DFT results

Crystal & Symmetry & System & Functional & Remark & Result & experimental value \\
\hline
Mn$_2$CoSr$_8$N$_8$ & C2/m & - & r²SCAN & - & modulus of the manganese nuclear quadrupole coupling e²Qq/h 16.9 MHz; highest ν$_{NQR}$(Mn) 5.08 MHz & - \\
Pu$_2$CaSr$_3$N$_6$ & C2/m & - & r²SCAN & - & local magnetic moment on Pu 2.87 μ_B & - \\
Sn$_7$Mn$_5$ & I4mm & Mössbauer hyperfine parameters of 119Sn & r²SCAN & - & site-averaged isomer shift δ$_{IS}$ (CaSnO$_3$ or SnO$_2$ reference) 2.21 mm/s & - \\
AgI & P63mc & - & r2SCAN+rVV10 & - & electron occupation of the 4d subshell per silver atom 9.9; band center ε_4d − E$_{VBM}$ of occupied Ag states -3.23 eV; electron occupation of the 5p subshell per iodine atom 5.4; band center ε_5p − E$_{VBM}$ of occupied I states -2.25 eV & - \\
HgLi$_4$As$_2$ & R$\bar{3}$m & - & r²SCAN & - & mean Bader basin volume V$_{Bader}$ of Li 4.0 Å^3; mean Bader basin volume V$_{Bader}$ of Hg 39.2 Å^3; mean Bader basin volume V$_{Bader}$ of As 45.3 Å^3 & - \\
Na2Sr7Al6F34 & C2/m & - & r²SCAN & - & electron occupation of the 3p subshell per aluminum atom 0.5; band center ε_3p − E$_{VBM}$ of occupied Al states -3.16 eV; electron occupation of the 2p subshell per fluorine atom 5.7; band center ε_2p − E$_{VBM}$ of occupied F states -1.67 eV & - \\
Sr3Fe2TeO9 & P-3m1 & - & r2SCAN+U & - & computed volume deformation potential of the minimum direct band gap -4.61 eV; volume dependence of the magnetic moment, ∂ln m/∂ln V 0.03; bulk modulus 151 GPa & - \\
LaSbAs$_2$ & Cm & - & r2SCAN+rVV10 & - & mean Bader basin volume V$_{Bader}$ of La 21.9 Å^3; mean Bader basin volume V$_{Bader}$ of Sb 26.5 Å^3; mean Bader basin volume V$_{Bader}$ of As 28.4 Å^3 & - \\
In$_3$Pt$_4$PdBa$_2$ & P$\bar{4}$m2 & - & r²SCAN & - & real permittivity ε′ at 633 nm -4.1; imaginary permittivity ε″ at 633 nm 13 & - \\
In$_2$CaGe & P4/mmm & - & r²SCAN & - & imaginary dielectric function ε$_2$ (interband only) at 0.5 eV 37; imaginary dielectric function ε$_2$ (interband only) at 0.75 eV 29; imaginary dielectric function ε$_2$ (interband only) at 1 eV 29; imaginary dielectric function ε$_2$ (interband only) at 1.25 eV 27; imaginary dielectric function ε$_2$ (interband only) at 1.5 eV 24; imaginary dielectric function ε$_2$ (interband only) at 2 eV 16 & - \\
LaCa$_2$Si$_6$ & P6/mmm & - & r²SCAN & elastically unstable & mass per unit volume 3.42 g cm⁻³ & - \\
TiCaSiO$_5$ & C2/c & - & r²SCAN & - & Pugh's ratio B/G 1.81; P-wave velocity V$_P$ 8.19 km/s; shear sound velocity 4.62 km/s; average speed of sound 5.14 km/s; Debye temp. 678 K; κ$_{ph}$,min 1.9 W/m-K & - \\
ThCdRb$_2$Se$_4$ & P2/m & - & r2SCAN+rVV10 & - & energy separation ΔE to the next valence band 0.34 eV & - \\
Na$_2$CoPO$_4$F & P6$_3$/m & - & HSE06 & - & maximum absolute local magnetic moment on Co (atomic-sphere integration) 2.62 μ_B & - \\
RuO$_2$ & Pbcn & - & r²SCAN & - & Pugh's ratio B/G 2.54; P-wave velocity V$_P$ 7.34 km/s; shear sound velocity 3.73 km/s; average speed of sound 4.18 km/s; Debye temp. 571 K; κ$_{ph}$,min 1.7 W/m-K & RuO2 (P42/mnm): Debye temperature 587 K (single crystal, calorimetric, T^3 term of specific heat) \\
NaCuZrS3 & Cmcm & - & HSE06 & - & computed direct band gap 1.43 eV; computed energy gap including spin-orbit interaction 1.40 eV & band gap 1.4 eV (powder, diffuse reflectance) \\